{"compound": "Ba2AsI", "space_group": "R3m, #160", "method": "r2SCAN", "CBM effective mass [m0]": 0.59}
{"compound": "AlPS2Se2", "space_group": "C2, #5", "method": "HSE06", "CBM effective mass [m0]": 0.70}
{"compound": "1T-SnSe2", "space_group": "P-3m1, #164", "method": "CHGNet 0.3.0+D3(BJ) (machine-learned potential)", "remark": "doubtful: it relaxed to a cell whose proportions differ from the given one's by over 8%; without LO-TO splitting", "maximum zone-center phonon frequency (no LO-TO splitting) [1/cm]": 171}
{"compound": "Zr3S5Te", "space_group": "P3m1, #156", "method": "vdW-DF3-opt1", "average volume per atom [A^3/atom]": 23.2}
{"compound": "B2Al2P3As", "space_group": "P3m1", "method": "PBEsol", "CBM effective mass [m0]": 0.27}
{"compound": "MgLa2TiO6", "space_group": "C2/m, #12", "method": "HSE06", "average volume per atom [A^3/atom]": 12.1, "experiment": "MgLa2TiO6 (P21/c): volume = 12.10 Å³/atom (diffraction)"}
{"compound": "BaAu2Te2", "space_group": "P-3m1, #164", "method": "LDA", "E_f [eV atom⁻¹]": -0.68}
{"compound": "Sn3Ge8Si", "space_group": "P3m1, #156", "system": "sheared by +2.25% between the [11-20] and [0001] axes", "method": "PET-MAD-S 1.6 (machine-learned potential)", "lowest Γ-point phonon frequency excluding acoustic modes (imaginary reported as negative) [1/cm]": 32.42}
{"compound": "Sr4OSe3", "space_group": "Pmmm", "method": "MACE-MPA-0 (machine-learned potential)", "average volume per atom [A^3/atom]": 28.0}
{"compound": "delafossite PtCoO2", "system": "sheared by +2.25% between the [0001] and [11-20] axes", "method": "PBEsol", "electron-phonon resistivity at 300 K [μΩ-cm]": 3.9, "experiment": "unstrained PtCoO2 (delafossite, R-3m): resistivity = 2.1 μΩ cm (single crystal, in the basal plane, 295 K, four-probe a.c. transport)"}
{"compound": "PbCd4Te5", "space_group": "Imm2, #44", "method": "PBEsol", "E_f [eV atom⁻¹]": -0.31}
{"compound": "Zr2In", "space_group": "P63/mmc, #194", "method": "PBEsol", "incompressibility [GPa]": 108}